We ran PBEsol on the (101) surface of RuCuAl4 (space group P4/mmm) (10.0 Å film) and found that its work function is 4.33 eV.
We ran SevenNet-0 (machine-learned potential) on orthorhombic diantimony pentoxide (Sb₂O₅) (space group Cmcm) and found that its volume is 14.3 Å³/atom. In the lab, Sb2O5 (C2/c) shows a volume of 11.37 Å³/atom (diffraction).
When an atomically thin sheet of monoclinic ordered WSe₁.₅Te₀.₅ (space group C2/m) (2 layers) is calculated with HSE06@PBE, the calculated band gap is 1.67 eV.
We ran PBEsol on the (11-20) surface of GaAl4As3Sb2 (space group R3m) (4.2 Å film) and found that its electron affinity is 3.79 eV.
We ran PBEsol on the (11-20) surface of Ga3PAsSb (space group P3m1) (8.1 Å film) and found that its ionization energy is 4.88 eV.
When the (001) B27-titanium monoboride surface (9.1 Å film) is calculated with SCAN, the density of states within about 0.2 eV of the Fermi level is 0.626 states/eV per atom.
We ran PBE on a neutral Ti vacancy in ZrTiC2 (space group R-3m) (28-atom cell) and found that its density of states within about 0.4 eV of the Fermi level is 0.292 states/eV per atom.
When Li4Cl3F (space group Pm-3m) is calculated with PET-OMAD-S (machine-learned potential) (remark: doubtful: the cell and its end members may not have kept one structure), the energy of mixing from LiF and LiCl in the Fm-3m structure is 108.6 meV/atom.
We ran PBEsol on a neutral Cu interstitial in Si5C4Ge (space group Cm) (30-atom cell, from the pure elements) and found that its defect formation energy is 3.20 eV.
When a neutral H interstitial in Al8As7Sb (space group Pm) (32-atom cell, from the pure elements) is calculated with r²SCAN, the defect formation energy is 1.99 eV.
We ran PBE0@PBE on the (110) zinc-blende indium monophosphide surface (space group F-43m) (8.4 Å film) and found that its electron affinity is 3.48 eV. As measured, it has an electron affinity of 4.38 eV (single crystal, (110) face, photoelectric threshold minus gap).
We ran PBE on a neutral vacant Mo site in orthorhombic TiMo₂CrB₄ (space group Amm2) (24-atom cell) and found that its density of states within about 0.4 eV of the Fermi level is 0.468 states/eV per atom.
We ran PBEsol+U on the (001) monoclinic TiGe₂O₆ surface (space group C2) (11.6 Å film) and found that its calculated band gap is 3.44 eV.
We ran PBE on orthorhombic Ag₃Sn (space group Pmmn) and found that its density of states within about 0.2 eV of the Fermi level is 0.268 states/eV per atom.
We ran PBEsol on AlIn3Ga4Sb8 (space group Cm) and found that its mean distance from In to its 4 nearest neighbours is 2.787 Å and its mean distance from Al to its 4 nearest neighbours is 2.690 Å.
When a neutral vacant Pd site (next to 6 Pd and 6 Pt) in trigonal PtPd₂ (space group P-3m1) (24-atom cell, Pd-rich) is calculated with PBE+D3(BJ)-ATM, the defect formation energy is 1.19 eV.